Computed values

- Sn$_{2}$CdPbSb$_{4}$ [I$\bar{4}$], +1.6% isotropic strain within the (001) plane: hybrid DFT (HSE06) average volume per atom 38 A^3/atom
- Sb$_{2}$S$_{2}$Se [R$\bar{3}$m]: rev-vdW-DF2 average volume per atom 26 A^3/atom
- ordered In$_{0.75}$Ga$_{0.25}$As [P$\bar{4}$m2]: PET-OMAD-S (machine-learned potential) average volume per atom 27 A^3/atom
- BiSbO$_{4}$ (bismuth antimonate) [Cmc2$_{1}$]: DFT (r2SCAN) average volume per atom 13 A^3/atom [experiment: BiSbO4 (C2/c): volume 12.86 Å³/atom (293 K, diffraction)]
- YNbAl4 [F-43m]: DFT (r2SCAN) average volume per atom 18 A^3/atom
- Pb$_{5}$Sn$_{3}$Rh$_{4}$ [P$\bar{4}$3m], under uniaxial strain of +1.2% in the [110] direction: rMS-RPBEl average volume per atom 23 A^3/atom
- GaHfSc$_{2}$ [P4/mmm]: r2SCAN+SOC average volume per atom 21 A^3/atom
- Ni3Sb [Pm-3m]: DFT (LDA) average volume per atom 12 A^3/atom [experiment: Ni3Sb (Pmmn): volume 13.02 Å³/atom (diffraction)]
- Ga4Al2Sb5As [C222]: DFT (r2SCAN) average volume per atom 23 A^3/atom
- InAl4P4As [R3m]: GFN1-xTB (tight binding) average volume per atom 22 A^3/atom
- Co$_{2}$ZrP$_{2}$ [P$\bar{3}$m1]: MACE-MPA-0 (machine-learned potential) average volume per atom 14 A^3/atom
- AuBa$_{2}$P [R3m]: DFT (r2SCAN) average volume per atom 37 A^3/atom
- Pb$_{5}$SrSe$_{6}$ [C2/m]: r2SCAN0 average volume per atom 29 A^3/atom
- Ti2S3 [R-3m]: DFT (LDA) average volume per atom 16 A^3/atom
- Zn$_{2}$Hg$_{4}$S$_{3}$Se$_{3}$ [P3m1], -0.75% isotropic strain within the (0001) plane: DFT (LDA) average volume per atom 24 A^3/atom
- Pd$_{3}$AgTa$_{6}$ [Amm2]: DFT (r2SCAN) average volume per atom 17 A^3/atom
- Ge$_{2}$Sn$_{4}$SiC [Amm2]: DFT (LDA) average volume per atom 24 A^3/atom
- Cs2YbCl4 [I4/mmm], at 1.5 GPa: SevenNet-0 (machine-learned potential) average volume per atom 34 A^3/atom
- ordered ZnS$_{0.6}$Se$_{0.2}$Te$_{0.2}$ [R3m], -1.5% isotropic strain within the (10$\bar{1}$0) plane: DFT (r2SCAN) average volume per atom 21 A^3/atom
- TlCs$_{2}$Cl$_{3}$ [Immm]: PET-OMAD-S+D3(BJ) (machine-learned potential) average volume per atom 36 A^3/atom
- ZnPtY$_{2}$ [P4/mmm]: rMS-RPBEl average volume per atom 22 A^3/atom
- Ga$_{4}$AsN$_{3}$ [P$\bar{4}$3m]: DFT-PBEsol average volume per atom 14 A^3/atom
- NiMoO3 [R-3], -1% biaxial strain in the (0001) plane: DFT-PBEsol average volume per atom 10 A^3/atom
- Hg$_{2}$PCl$_{2}$ [C2/m]: DFT (LDA) average volume per atom 23 A^3/atom
- Ga$_{2}$RhZn$_{3}$ [Immm]: r2SCAN+rVV10 average volume per atom 16 A^3/atom
- ordered Al$_{0.5}$In$_{1.5}$S$_{2}$Se [Cm]: DFT (r2SCAN) average volume per atom 29 A^3/atom
- InAgSe2 [P2/m]: DFT (r2SCAN) average volume per atom 25 A^3/atom [experiment: InAgSe2 (I-42d): volume 27.00 Å³/atom (diffraction)]
- CuAl2-type NiTa$_{2}$, +3% isotropic strain within the (001) plane: PET-MAD-S 1.6 (machine-learned potential) average volume per atom 16 A^3/atom [experiment: unstrained NiTa2 (I4/mcm): volume 15.69 Å³/atom (diffraction)]
- NiZn$_{2}$ScB [P4/mmm]: DFT (LDA) average volume per atom 13 A^3/atom
- Si$_{2}$CN$_{4}$ [Aea2]: DFT-PBEsol average volume per atom 13 A^3/atom
- Ag (metallic silver), under uniaxial strain of +2% in the [110] direction: MEAM (force field) average volume per atom 17 A^3/atom [experiment: unstrained Ag (Fm-3m): volume 16.87 Å³/atom (diffraction)]
- δ-AuSn [P63/mmc]: vdW-DF average volume per atom 26 A^3/atom [experiment: volume 22.35 Å³/atom (diffraction)]